Computed values

At the r2SCAN level, AlPdZr [Amm2, #38] shows a shear modulus of 79 GPa and a Young's modulus of 200 GPa.
At the r2SCAN level, Co3MnGe2 [P-3m1, #164] shows a formation energy of -0.16 eV/atom.
According to G₀W₀@r2SCAN, IrBiS [P213, #198] (start: r²SCAN) has a least direct gap by G0W0 from r2SCAN of 1.58 eV and an excess of the least direct gap over the band gap by G0W0 from r2SCAN of 0.30 eV.
According to r2SCAN+rVV10, AlCsS3 [P21/c, #14] has an elongation of the equilibrium shape of 3, a flatness of the equilibrium shape of 1.07, a share of the equilibrium shape on its main form of face of 49 %, a mean surface energy of the equilibrium shape of 0.27 J/m², a formation energy of a 5 nm particle of -1.157 eV per atom and a sphericity of the equilibrium shape of 0.80.
According to r2SCAN, In4Ir4Ba3 [I-43m, #217] has a bulk modulus of 83 GPa.
At the RPBE level, RhNb5Ta6 [Immm, #71] (slab: large) shows an adsorption energy of F by RPBE of -1.675 eV.
At the HSE06 level, AlGeTe3 [P-31m, #162] shows a calculated least direct gap of 1.81 eV.
At the HSE06 level, HgGeN2 [Pna21] shows a formation energy of 0.36 eV/atom.
According to r2SCAN+rVV10, CdC2N4H8S2Br2 [Pnma, #62] has a magnetic moment of 0.00 μB/atom.
At the r2SCAN+D4 level, RhI3 [C2/m] shows a volume of 33.1 Å³/atom.
According to r2SCAN, the (0001) surface of FeMn4Ge3 [P-31m, #162] has an adsorption energy of H by r2SCAN of -0.53 eV, an adsorption energy of S by r2SCAN of -1.40 eV and an adsorption energy of H less that of S by r2SCAN of 0.87 eV.
According to RPBE, the (001) surface of Pd13B2 [P-1] has a surface energy of 1.25 J/m2.
According to RPBE, the (1 0 0) surface of cubic perovskite FeSrO3 [Pm-3m, #221] (remark: on the FeO2 side of (100), N next to Fe, H to O) has an energy of NH3's fragments side by side in RPBE of -0.18 eV.
According to r2SCAN+U, Ni7MgBa8F32 [P1, #1] has a density of 5.09 g/cm³ and an energy above competing phases of 2 meV/atom.
According to r2SCAN+U, with HSE06's ε∞, Ni3MgO4 [Pm-3m, #221] has a highest vibration at Γ, with the longitudinal shift of 623 cm⁻¹.
According to r2SCAN+rVV10, PbAg2Se3 [Cc, #9] has a volume of 27.6 Å³/atom.
At the PBEsol level, Ag2GeO3 [P212121, #19] shows a formation energy of -0.85 eV/atom.
At the HSE06 level, Zn3MgTe4 [P-43m, #215] shows a calculated least direct gap of 2.31 eV and a calculated band gap with spin-orbit coupling of 2.00 eV. Experiment gives Zn3MgTe4 (alloy, F-43m) a band gap of 2.4 eV (UV-vis-NIR transmittance).
At the r2SCAN+rVV10 level, Cu16Mg8RhGe7Te32 [I-42m] (remark: the magnetic order is undecided) shows a magnetic moment of 0.02 μB/atom.
At the r2SCAN+rVV10 level, rhombohedral Sb2Te3 shows a density of 6.30 g/cm³, an energy above competing phases of -36 meV/atom and a cohesive energy of 2.73 eV/atom. As measured, it has a density of 6.5 g/cm³ (rhombohedral) and a cohesive energy of 2.53 eV per atom (heats of formation).
At the r2SCAN+U level, the (1 1 -6) surface of Ti3Fe7O15 [P-1, #2] (on: cation) shows an adsorption energy of CO on a metal or metalloid ion of -0.42 eV.
According to r2SCAN, NdAsO4 [I41/a, #88] has a shear modulus of 64 GPa and a Young's modulus of 169 GPa.
According to HSE06, BaCs2P2O7 [P21/c, #14] has a calculated band gap of 6.60 eV.
At the r2SCAN level, the (1 2 1) surface of Ir4Ni [I4/m, #87] shows a surface energy of 2.42 J/m2.